Simulation summary

AgBiSiSe₄ (I-4, no. 82) / PET-OMAD-S (machine-learned potential) / ΔH_f -0.3 eV per atom
C₁₀H₁₂P₂O₄ (P-1, no. 2) / rVV10 / ΔH_f -0.3 eV per atom
Co₇GeSi₆ (P4/mmm, no. 123) / vdW-DF2 (remark: doubtful: it includes the strain energy of another functional's geometry) / ΔH_f 0.1 eV per atom
ordered Ta₁.₅Nb₀.₅WRu (Pmm2, no. 25) / MS-B86bl (remark: doubtful: it includes the strain energy of another functional's geometry) / ΔH_f -0.3 eV per atom
Ge₂Bi₂Te₅ (Cm, no. 8) / LDA (remark: doubtful: it includes the strain energy of another functional's geometry) / ΔH_f -0.1 eV per atom; vs expt.: Ge2Bi2Te5 (P-3m1): formation enthalpy -210 kJ/mol (powder, 298 K, EMF of concentration cells)
Mg₅RhAg (P4/mmm, no. 123) / LDA / ΔH_f -0.2 eV per atom
CsTaCl₆ (C2/m, no. 12) / LDA (remark: doubtful: it includes the strain energy of another functional's geometry) / ΔH_f -1.7 eV per atom; vs expt.: CsTaCl6 (phase not stated): formation enthalpy -1410 kJ/mol (single crystal, 298 K)
Mg4ZnS5 (R3m) / PET-OMAD-S (machine-learned potential) / ΔH_f -1.3 eV per atom
ordered Mg₁.₅Cd₀.₅Hf₂Co₃ (Pm, no. 6) / r2SCAN / ΔH_f 0.1 eV per atom
CuVAl (I4mm, no. 107) / RPA@PBEsol (remark: doubtful: it includes the strain energy of another functional's geometry) / ΔH_f -0.2 eV per atom
Ni₃Tl₂SeS (R3m, no. 160) / r2SCAN / ΔH_f -0.3 eV per atom
La₂Y₄Li₅Cd (I4/mmm, no. 139) / SevenNet-l3i5 (machine-learned potential) / ΔH_f 0.1 eV per atom
ScTi₂InN (P4/mmm, no. 123) / BEEF-vdW / ΔH_f -0.9 eV per atom
Mo₂RhCo (P4/mmm, no. 123) / RPA@r²SCAN / ΔH_f 0.0 eV per atom
UPt₂Al₃ (P6/mmm, no. 191) / rMS-RPBEl (remark: not the ground state) / ΔH_f -0.7 eV per atom
SnCd₄SSe₄ (R3m, no. 160) / rev-vdW-DF2 / ΔH_f -0.5 eV per atom